Simulation summary

Al₅P₂As₂Sb (Imm2), neutral P monovacancy (V_P) (site 2 of 2), 30-atom supercell by r2SCAN meta-GGA -> maximum site-projected spin moment 0.048 μ_B
RuNiAl₂(110) (P4/mmm), 6.3 Å slab by r2SCAN meta-GGA -> work function 4.83 eV
Al₃As₂Sb (Imm2) by GGA-PBEsol (remark: doubtful) -> harmonic mean of the directional hole effective masses 0.214 m₀
LaY₃P₄ (I4/mmm), neutral Y monovacancy (V_Y) (site 2 of 2), 32-atom supercell by GGA-PBE -> average DOS within approximately ±0.4 eV of the Fermi level 0.340 states/eV per atom
wurtzite zinc oxide(10-10), 11.4 Å slab by r2SCAN meta-GGA -> ionization potential 5.88 eV [experiment: ionisation energy 7.82 eV ((10-10) face)]
BAlN2 (P3m1), (11-20) surface, 8.6 Å film by HSE06 hybrid DFT -> ionization potential 5.90 eV
hexagonal gallium(II) sulfide, 2D slab, 1L by revPBE+D3(BJ) -> harmonic mean of the directional hole effective masses 3.540 m₀
ε-Cu3Sn (Pmmn) by PET-OMAD-S (machine-learned potential) -> average volume per atom 13.8 Å³ per atom [experiment: volume 14.05 Å³/atom (diffraction)]
In₂Ga₃As₅(11-20) (R3m), 6.2 Å slab by MACE-MPA-0 (machine-learned potential) -> surface energy per unit area 0.49 J/m^2
Si₆SnGe₅ (P31m) by GFN1-xTB (tight binding) -> longitudinal acoustic velocity (polycrystalline average) 5.745 km s⁻¹, transverse elastic wave velocity in the polycrystal 3.101 km s⁻¹, elastic-constant Debye temperature T_D 359.0 K
L10 CoPt(110) (P4/mmm), 11.3 Å slab by GGA-PBEsol -> total magnetic moment per atom 1.15 μB/atom
Al₂Cu(001) (P2/m), 13.1 Å slab by r²SCAN+rVV10 -> work function 4.31 eV
SnGeO₄(010) (Cmmm), 13.1 Å slab by DFT-LDA -> E_vac − E_CBM 6.81 eV
NdMn6Si6 (P6/mmm) by DFT-LDA -> calculated electronic band gap 0.00 eV
BaSrSi₄(100) (I-4m2), 9.0 Å slab by WC -> calculated electronic band gap 0.00 eV
FeCoPd2 (Pmmm), (110) surface, 8.8 Å film by GGA-PBE -> mean nearest-neighbour (NN) spacing 2.542 angstrom, distance between the top and bottom atomic planes of the slab 6.636 angstrom, min. internuclear distance 2.420 angstrom